Computed values

Compound	Symmetry	Theory	V/N [Å^3/atom]	observed
orthorhombic BaSn2S5	Pccn	r²SCAN0	25.8	volume 25.21 Å³/atom (293 K, diffraction)
rocksalt YSb	-	r²SCANh	29.9	volume 29.28 Å³/atom (diffraction)